Relaxed structures from a DFT study of Ge on S's site in Sb2S3 (Pnma)

They can include metastable forms and reference structures, such as a clean host or a free molecule. Learned potentials proposed many of the starting structures, and made any amorphous part.

A periodic cell (GeS35Sb24, charge +3, net moment 1 μB), relaxed in DD-RSH-CAM:
60
Lattice="0 0 -11.2231 0 -11.4668 0 -11.522 0 0" pbc="T T T"
Sb -11.516 -10.211 -11.006
Sb -9.614 -6.875 -10.513
Sb -1.895 -6.867 -10.49
Sb -5.779 -6.772 -10.372
S -9.616 -1.43 -10.208
S -5.78 -1.365 -10.179
S -1.938 -1.422 -10.211
S -5.747 -9.243 -9.722
S -9.585 -9.159 -9.534
S -1.945 -9.153 -9.524
Sb -7.702 -2.493 -8.952
Sb -3.841 -2.481 -8.949
Sb -0.014 -2.493 -8.947
S -11.519 -6.243 -8.78
S -7.633 -6.353 -8.737
S -3.904 -6.341 -8.741
S -7.696 -0.529 -7.36
S -3.829 -0.516 -7.363
S -0.007 -0.504 -7.409
Sb -11.513 -8.236 -7.315
Sb -3.831 -8.321 -7.052
Sb -7.663 -8.336 -7.027
S -9.622 -3.46 -6.627
S -1.88 -3.455 -6.616
S -5.753 -3.421 -6.607
S -9.614 -7.181 -5.998
S -1.882 -7.205 -5.983
S -5.748 -7.143 -5.908
Sb -9.56 -1.2 -5.739
Sb -1.967 -1.189 -5.738
Sb -5.77 -1.219 -5.554
Sb -11.502 -4.606 -4.863
Sb -7.641 -4.538 -4.891
Sb -3.842 -4.535 -4.896
S -7.726 -9.87 -4.542
S -3.862 -9.854 -4.532
S -7.691 -2.29 -3.912
S -3.829 -2.293 -3.906
S -11.515 -2.316 -3.789
Ge -11.493 -11.261 -3.48
Sb -5.801 -8.805 -3.331
S -5.751 -5.182 -3.151
Sb -9.536 -8.812 -3.1
Sb -2.076 -8.797 -3.077
S -9.57 -5.239 -3.144
S -1.928 -5.236 -3.144
S -9.721 -10.993 -1.896
S -1.783 -10.99 -1.932
S -5.775 -10.881 -1.822
Sb -9.579 -3.275 -1.592
Sb -1.908 -3.267 -1.6
Sb -5.742 -3.224 -1.601
S -7.804 -8.078 -1.167
S -3.724 -8.085 -1.184
S -0.002 -8.027 -0.943
S -11.502 -4.317 -0.316
S -7.626 -4.301 -0.297
S -3.853 -4.293 -0.301
Sb -3.953 -10.289 -0.05
Sb -7.572 -10.286 -0.046

A periodic cell (GeS35Sb24, charge +2), relaxed in DD-RSH-CAM:
60
Lattice="0 0 -11.2231 0 -11.4668 0 -11.522 0 0" pbc="T T T"
Sb -0.041 -10.413 -11.17
Sb -9.569 -6.934 -10.482
Sb -5.816 -6.941 -10.526
Sb -2.034 -6.88 -10.349
S -9.663 -1.473 -10.209
S -1.979 -1.461 -10.189
S -5.817 -1.446 -10.175
S -9.633 -9.188 -9.491
S -5.826 -9.215 -9.549
S -1.89 -9.161 -9.426
Sb -7.727 -2.518 -8.899
Sb -3.897 -2.529 -8.928
Sb -0.061 -2.504 -8.907
S -7.674 -6.305 -8.77
S -3.885 -6.336 -8.703
S -0.02 -6.301 -8.68
Sb -0.113 -8.393 -7.42
S -3.879 -0.562 -7.379
S -7.739 -0.543 -7.376
S -0.037 -0.524 -7.377
Sb -7.573 -8.361 -7.333
Sb -3.835 -8.365 -7.146
S -9.633 -3.407 -6.617
S -5.806 -3.434 -6.637
S -1.958 -3.435 -6.635
S -9.524 -7.185 -6.105
S -5.752 -7.233 -5.969
S -1.906 -7.375 -5.922
Sb -9.625 -1.179 -5.63
Sb -5.794 -1.194 -5.646
Sb -1.983 -1.21 -5.638
Sb -3.876 -4.571 -4.866
Sb -7.691 -4.486 -4.914
Sb -0.06 -4.538 -4.906
S -7.626 -10.02 -4.575
S -3.799 -10.111 -4.538
Sb -8.648 -7.814 -3.853
S -7.718 -2.268 -3.902
S -3.878 -2.312 -3.918
S -0.053 -2.317 -3.896
Sb -5.697 -9.013 -3.401
S -5.79 -5.198 -3.158
S -1.962 -5.227 -3.162
S -9.675 -5.143 -3.172
Sb -2.057 -8.911 -3.109
Ge -10.738 -9.303 -3
S -9.775 -10.985 -1.799
S -5.793 -10.964 -1.757
S -1.966 -10.982 -1.734
Sb -5.777 -3.252 -1.596
Sb -1.935 -3.257 -1.607
Sb -9.631 -3.212 -1.515
S -11.502 -8.16 -1.051
S -3.823 -8.094 -0.978
S -7.736 -8.031 -0.952
S -7.697 -4.343 -0.332
S -3.857 -4.323 -0.333
S -0.021 -4.325 -0.325
Sb -3.931 -10.379 -0.056
Sb -7.712 -10.307 -0.045

A periodic cell (GeS35Sb24, charge +1, net moment 1 μB), relaxed in DD-RSH-CAM with forces of up to 0.11 eV/Å left:
60
Lattice="0 0 -11.2231 0 -11.4668 0 -11.522 0 0" pbc="T T T"
Sb -7.558 -10.155 -11.156
Sb -9.578 -6.919 -10.51
Sb -5.736 -6.855 -10.454
Sb -1.883 -6.911 -10.472
S -9.658 -1.437 -10.171
S -1.979 -1.45 -10.15
S -5.824 -1.408 -10.149
S -5.844 -9.192 -9.524
S -9.566 -9.126 -9.444
S -1.864 -9.103 -9.335
Sb -7.74 -2.51 -8.913
Sb -3.899 -2.517 -8.894
Sb -0.046 -2.51 -8.91
S -11.476 -6.256 -8.688
S -3.895 -6.314 -8.684
S -7.636 -6.231 -8.718
Sb -0.041 -8.367 -7.472
S -7.736 -0.538 -7.354
S -3.878 -0.547 -7.351
Sb -7.567 -8.239 -7.274
S -0.03 -0.535 -7.346
Sb -3.818 -8.286 -7.141
S -9.637 -3.456 -6.611
S -5.796 -3.439 -6.601
S -1.95 -3.439 -6.615
S -9.505 -7.168 -6.02
S -1.863 -7.379 -5.906
S -5.716 -7.182 -5.859
Sb -9.642 -1.203 -5.645
Sb -5.795 -1.204 -5.623
Sb -1.976 -1.21 -5.619
Sb -3.892 -4.559 -4.861
Sb -0.044 -4.557 -4.866
Sb -7.715 -4.523 -4.854
S -3.811 -10.073 -4.505
S -7.529 -10.034 -4.529
Ge -11.115 -10.345 -4.01
S -7.731 -2.275 -3.875
S -3.872 -2.303 -3.895
S -0.039 -2.316 -3.888
Sb -9.256 -8.411 -3.839
Sb -1.925 -8.979 -3.269
Sb -5.672 -8.892 -3.336
S -9.642 -5.159 -3.122
S -5.787 -5.167 -3.117
S -1.954 -5.209 -3.127
S -10.054 -11.021 -2.074
S -1.999 -10.954 -1.691
S -5.698 -10.867 -1.685
Sb -9.625 -3.182 -1.561
Sb -5.776 -3.198 -1.576
Sb -1.938 -3.243 -1.583
S -7.685 -7.969 -0.976
S -3.778 -8.025 -0.877
S -0.026 -7.994 -0.921
S -7.687 -4.274 -0.317
S -3.868 -4.292 -0.312
S -0.011 -4.291 -0.309
Sb -0.011 -10.335 -0.149
Sb -3.843 -10.317 -0.003

A periodic cell (GeS35Sb24), relaxed in DD-RSH-CAM:
60
Lattice="0 0 -11.2231 0 -11.4668 0 -11.522 0 0" pbc="T T T"
Sb -3.834 -10.293 -11.213
Sb -7.546 -10.129 -11.141
Sb -9.582 -6.894 -10.454
Sb -5.748 -6.857 -10.457
Sb -1.92 -6.908 -10.431
S -9.642 -1.433 -10.163
S -5.801 -1.425 -10.176
S -1.954 -1.451 -10.145
S -5.862 -9.181 -9.492
S -9.584 -9.111 -9.419
S -1.865 -9.096 -9.309
Sb -7.714 -2.497 -8.907
Sb -3.881 -2.518 -8.901
Sb -0.02 -2.523 -8.916
S -11.484 -6.241 -8.653
S -7.662 -6.227 -8.68
S -3.9 -6.305 -8.646
Sb -11.513 -8.341 -7.418
S -3.868 -0.554 -7.365
S -7.692 -0.532 -7.374
S -0.009 -0.557 -7.334
Sb -7.618 -8.233 -7.221
Sb -3.808 -8.297 -7.143
S -9.608 -3.494 -6.619
S -1.931 -3.46 -6.627
S -5.777 -3.445 -6.609
S -9.528 -7.169 -5.959
S -1.867 -7.368 -5.889
S -5.725 -7.199 -5.847
Sb -5.783 -1.193 -5.661
Sb -9.659 -1.215 -5.615
Sb -1.929 -1.219 -5.607
Sb -11.515 -4.566 -4.935
Sb -7.684 -4.544 -4.854
Sb -3.843 -4.568 -4.85
S -3.835 -10.077 -4.521
S -7.593 -10.041 -4.526
Ge -11.31 -10.472 -4.188
S -7.686 -2.313 -3.85
S -3.847 -2.316 -3.885
S -0.016 -2.311 -3.948
Sb -9.461 -8.585 -3.736
Sb -5.705 -8.893 -3.39
Sb -1.92 -8.905 -3.329
S -9.628 -5.165 -3.141
S -5.749 -5.192 -3.108
S -1.91 -5.198 -3.142
S -10.092 -10.938 -2.16
S -2.022 -10.892 -1.704
S -5.7 -10.842 -1.665
Sb -9.601 -3.196 -1.587
Sb -5.756 -3.201 -1.611
Sb -1.92 -3.249 -1.583
S -0.048 -7.952 -0.924
S -7.662 -7.929 -0.932
S -3.824 -7.985 -0.817
S -11.512 -4.297 -0.315
S -7.678 -4.267 -0.338
S -3.833 -4.293 -0.32
Sb -0.016 -10.3 -0.211

A periodic cell (GeS35Sb24, charge -1, net moment 1 μB), relaxed in DD-RSH-CAM with forces of up to 0.11 eV/Å left:
60
Lattice="0 0 -11.2231 0 -11.4668 0 -11.522 0 0" pbc="T T T"
Sb -7.71 -10.252 -11.194
Sb -3.84 -10.257 -11.199
Sb -5.754 -6.931 -10.45
Sb -9.616 -6.901 -10.41
Sb -1.897 -6.901 -10.406
S -9.639 -1.484 -10.178
S -5.795 -1.473 -10.2
S -1.949 -1.49 -10.176
S -9.618 -9.146 -9.422
S -1.906 -9.148 -9.416
S -5.754 -9.119 -9.338
Sb -0.029 -2.602 -8.931
Sb -7.707 -2.528 -8.917
Sb -3.879 -2.537 -8.922
S -11.52 -6.245 -8.686
S -7.707 -6.236 -8.67
S -3.803 -6.235 -8.661
S -3.878 -0.552 -7.411
S -0.023 -0.603 -7.412
S -7.695 -0.542 -7.411
Sb -7.652 -8.23 -7.199
Sb -3.835 -8.239 -7.206
Sb -11.496 -8.295 -7.111
S -1.934 -3.45 -6.658
S -9.614 -3.449 -6.652
S -5.777 -3.432 -6.638
S -9.588 -7.175 -5.891
S -5.745 -7.186 -5.901
S -1.884 -7.207 -5.873
Sb -9.676 -1.171 -5.652
Sb -5.793 -1.18 -5.677
Sb -1.917 -1.183 -5.659
Sb -7.696 -4.534 -4.897
Sb -3.841 -4.541 -4.884
Sb -0.004 -4.536 -4.94
Ge -0.014 -10.217 -4.72
S -3.917 -10.079 -4.55
S -7.667 -10.062 -4.542
S -0.017 -2.258 -3.968
S -7.697 -2.295 -3.908
S -3.852 -2.294 -3.912
Sb -9.576 -8.905 -3.357
Sb -1.996 -8.931 -3.371
Sb -5.784 -8.976 -3.316
S -9.621 -5.152 -3.173
S -5.763 -5.177 -3.156
S -1.91 -5.153 -3.169
S -9.588 -10.864 -1.712
S -5.768 -10.908 -1.69
S -1.946 -10.878 -1.713
Sb -9.59 -3.201 -1.61
Sb -5.755 -3.202 -1.629
Sb -1.918 -3.204 -1.601
S -7.629 -7.99 -0.868
S -3.889 -7.992 -0.874
S -0.005 -7.988 -0.943
S -11.511 -4.299 -0.371
S -7.678 -4.288 -0.378
S -3.826 -4.293 -0.374
Sb -0.011 -10.238 -0.009

A periodic cell (GeS35Sb24, charge -2), relaxed in DD-RSH-CAM:
60
Lattice="0 0 -11.2231 0 -11.4668 0 -11.522 0 0" pbc="T T T"
Sb -3.83 -10.251 -11.185
Sb -7.736 -10.244 -11.155
Sb -0.024 -10.211 -11.181
Sb -5.748 -6.957 -10.53
Sb -9.681 -6.844 -10.36
Sb -1.823 -6.838 -10.361
S -9.629 -1.491 -10.18
S -5.783 -1.494 -10.208
S -1.934 -1.498 -10.176
S -9.606 -9.142 -9.461
S -1.922 -9.143 -9.475
S -5.744 -9.088 -9.332
Sb -0.017 -2.639 -8.953
Sb -7.694 -2.531 -8.912
Sb -3.874 -2.545 -8.922
S -11.52 -6.145 -8.77
S -7.729 -6.202 -8.687
S -3.771 -6.204 -8.68
S -3.869 -0.551 -7.431
S -0.019 -0.614 -7.412
S -7.686 -0.536 -7.432
Sb -7.665 -8.187 -7.222
Sb -3.817 -8.191 -7.221
Sb -11.497 -8.529 -6.778
S -9.613 -3.457 -6.65
S -1.914 -3.459 -6.661
S -5.77 -3.429 -6.655
S -5.74 -7.169 -5.925
S -1.885 -7.183 -5.85
S -9.576 -7.181 -5.844
Sb -5.799 -1.168 -5.712
Sb -1.894 -1.168 -5.652
Sb -9.715 -1.141 -5.626
Sb -11.507 -4.546 -5.009
Sb -3.822 -4.552 -4.871
Sb -7.697 -4.54 -4.9
Ge 0.001 -10.262 -4.661
S -7.666 -10.096 -4.553
S -3.895 -10.096 -4.556
S -0.011 -2.26 -4.01
S -7.675 -2.298 -3.92
S -3.852 -2.299 -3.921
Sb -9.559 -8.977 -3.323
Sb -5.779 -9.041 -3.264
Sb -1.982 -8.99 -3.347
S -5.751 -5.181 -3.155
S -9.611 -5.137 -3.188
S -1.897 -5.14 -3.179
S -5.767 -10.97 -1.693
S -9.568 -10.893 -1.665
S -1.953 -10.902 -1.681
Sb -5.742 -3.184 -1.651
Sb -9.565 -3.172 -1.642
Sb -1.923 -3.175 -1.632
S -11.521 -7.994 -0.955
S -7.595 -8.018 -0.906
S -3.924 -8.02 -0.93
S -11.499 -4.254 -0.413
S -7.671 -4.275 -0.403
S -3.809 -4.279 -0.394
